compound & space group & expt. & method & remark & result \\
\hline
AgCd$_{2}$AlTe$_{4}$ & I-42m & - & r2SCAN+rVV10 & - & electron effective mass 0.13 mₑ \\
LiHfON & P4/mmm & - & a calculation of effective masses (r2SCAN on HSE06's structure, without spin-orbit coupling) & - & splitting between the spin-up and spin-down valence band maxima 0.00 eV; larger of the average electron and hole effective masses in r2SCAN 0.23 mₑ \\
ordered Zr$_{0.5}$Ti$_{0.5}$O$_{2}$ & P2/c & Zr0.5Ti0.5O2 (columbite-type (alpha-PbO2), disordered cations, Pbcn): bulk modulus 144 GPa (ceramic, 300 K, high-pressure x-ray diffraction) & r²SCAN & - & incompressibility 202 GPa \\
NaSb$_{7}$Te$_{2}$ & R-3m & - & r2SCAN+rVV10, for the best-conducting or the mean polarisation & above a zero of ε1 at 5.33 eV that is too damped to count & energy of the lowest-lying plasmon mode for the most conducting or the mean polarization 15.97 eV \\
chalcopyrite ZnSiAs$_{2}$ & I-42d & - & r2SCAN+rVV10 & - & maximum eigenvalue of the hole effective-mass tensor 0.39 mₑ; separation ΔE between the top valence band and the next lower band at the hole band edge 0.13 eV; minimum CB to CB+1 separation ΔE$_{min}$ around the CBM 0.16 eV; smallest energy separation to the next band among states near the valence band maximum 0.06 eV; mean effective mass m* of the heavier charge carrier 0.35 mₑ; e–h directional contrast 2.6 \\
VNiP & Pnma & - & a learned potential, at 300 K with vibrations, on a structure that the potential relaxed and DFT didn't & - & MLIP atomic volume at 300 K with phonon contributions 11.67 Å^3/atom \\
Lu$_{2}$ZrSb$_{2}$ & P4/nmm & - & GGA-PBEsol & - & ω$_{ln}$ 12.2 meV; λ⟨ω²⟩ 66 meV² \\
Li4(CN2)F2 & Pmna & - & HSE & - & calculated bandgap 5.79 eV \\